First-principles data

With PET-OMat-S (machine-learned potential), we obtain for Zr3CoNi2Ga3 [P-62m] a volume of 16 Å³ per atom. With mBEEF, we obtain for ScTiMn4 [F-43m] (remark: doubtful) a volume of 13 Å³ per atom. Calculations on MgZn5S4Se2 [P3m1] (+1% biaxial strain parallel to (0001)) with PBEsol+D3(BJ) yield a volume of 20 Å³ per atom. In the lab, CsNO3 (P31) shows a volume of 17.70 Å³/atom (diffraction). Calculations on CsNO3 [R32] with vdW-DF-cx yield a volume of 22 Å³ per atom. With r2SCAN+rVV10, we obtain for TiWS2Te2 [P-6m2] a volume of 22 Å³ per atom. With MS0, we obtain for Mg2HfTiO6 [R3] a volume of 11 Å³ per atom. With N12, we obtain for Ca8Zn3Ag [P422] a volume of 30 Å³ per atom. With DFT-r2SCAN, we obtain for Rb2HfCl4Br2 [I4/mmm] a volume of 31 Å³ per atom. With DFT-PBEsol, we obtain for Li4AuNI2 [Immm] a volume of 21 Å³ per atom. With BLYP, we obtain for SiSn [I2_13] a volume of 28 Å³ per atom. With PET-MAD-S 1.6 (machine-learned potential), we obtain for Hf2ZrTi3N6 [C2/m] ([100] axis strained uniaxially by +1.6%) a volume of 11 Å³ per atom. With DFT (LDA), we obtain for Zn4As2IBr [I-4] (+1.6% biaxial strain in the (100) plane) a volume of 25 Å³ per atom. In experiments on Y2S3 (P21/m), the volume is 23.57 Å³/atom (293 K, diffraction). Calculations on yttrium sulfide [R-3c] with DFT-r2SCAN yield a volume of 25 Å³ per atom. With optB88-vdW, we obtain for Cs2CaH2F2 [I4/mmm] a volume of 22 Å³ per atom. Calculations on Ba2CuZn [R3m] with DFT-r2SCAN yield a volume of 38 Å³ per atom. With HSEsol+SOC, we obtain for CuAuTe2 [P3m1] a volume of 26 Å³ per atom. With optB88-vdW, we obtain for Ga2AlB2N5 [Imm2] (P = 2 GPa) a volume of 9 Å³ per atom. With DFT-HSE06, we obtain for anti-CdI2-type ditungsten carbide a volume of 12 Å³ per atom. With PET-OMat-S (machine-learned potential), we obtain for MgMo2Si2 [P4/mbm] a volume of 15 Å³ per atom. Calculations on MgCu2GeTe4 [I-42m] (P = 8 GPa) with optPBE-vdW yield a volume of 26 Å³ per atom. Calculations on O1-nickel dioxide [P-3m1] with DFT (LDA) yield a volume of 9 Å³ per atom. In the lab, KBiS2 (R-3m) shows a volume of 27.18 Å³/atom (293 K, diffraction). Calculations on potassium bismuth sulfide [P-3m1] with DFT-r2SCAN yield a volume of 28 Å³ per atom. Calculations on rock salt magnesium selenide [Fm-3m] (P = 3 GPa) with DFT-r2SCAN yield a volume of 20 Å³ per atom. With PET-MAD-S 1.6 (machine-learned potential), we obtain for KHCl2 [R-3m] a volume of 31 Å³ per atom. Calculations on Ag2HgGeSe4 [I-4] with MACE-MPA-0 (machine-learned potential) yield a volume of 28 Å³ per atom. Calculations on MgHf2Au3 [P4/mmm] with PET-OMat-S (machine-learned potential) yield a volume of 19 Å³ per atom. In experiments on unstrained Cu2SnS3 (Cc), the volume is 20.11 Å³/atom (diffraction). With HISS, we obtain for dicopper tin trisulfide [Imm2] (-1% biaxial strain parallel to (001)) a volume of 20 Å³ per atom. As measured, SnCu (P63/mmc) has a volume of 19.33 Å³/atom (diffraction). Calculations on SnCu [Cmcm] with PET-OMat-S (machine-learned potential) yield a volume of 19 Å³ per atom. Calculations on HfScInAl [I4/mmm] with DFT-PBEsol yield a volume of 20 Å³ per atom. Calculations on Ba4Au [Pm-3m] with DFT-r2SCAN yield a volume of 57 Å³ per atom. When NaPdPS4 (I4/mcm) is measured, the volume is 23.33 Å³/atom (diffraction). With DFT-PBEsol, we obtain for NaPdPS4 [I4/mcm] a volume of 23 Å³ per atom. With MEAM (force field), we obtain for Co2Fe3 [C2/m] a volume of 12 Å³ per atom.